First-principles data

K2CdSnBi2 in P3m1, trigonal, on the lattice of K2PbSnBi2 by HSE06 (remark: without LO-TO splitting) -> highest Γ-point phonon frequency 167 cm^-1
ordered SrSe0.6S0.2Te0.2 in Cm, monoclinic by PET-MAD-S 1.6 (machine-learned potential) -> compression modulus 43 GPa
HfZn2Ga in F222 by HSE06 -> DOS within ~0.4 eV of EF 0.546 states/eV per atom, frequency of the highest optical mode at Γ in the computed cell 190.7 cm^-1
theta-Al2O3, at 4.5 GPa by DD-r²SCANH -> calculated smallest direct gap 9.001 eV; vs lab value: Al2O3 (R-3c) at ambient pressure: band gap 8.8 eV